DFT results

| compound | symmetry | functional | volume [Å^3/atom] | measured |
|---|---|---|---|---|
| MgAlPO | Cmc2_1, #36 | r²SCAN+rVV10 | 15.0 | - |
| Ca3N2 | C2/m, #12 | DFT-r2SCAN | 17.1 | - |
| NiMnTi2N4 | Cmmm, #65 | DFT-r2SCAN | 9.3 | - |
| MgMo2Se7 | P21 | r²SCAN+rVV10 | 22.5 | - |
| Na3ZnSn(PO4)3 | Cc | DFT-HSE06 | 12.7 | - |
| NaMn3CrTe5 | Ama2, #40 | DFT-r2SCAN | 25.0 | - |
| chalcopyrite MgSiP2 | - | r²SCANh | 20.8 | volume = 20.65 Å³/atom (diffraction) |
| Nb3SbS6 | P-6m2, #187 | r²SCAN+rVV10 | 20.8 | - |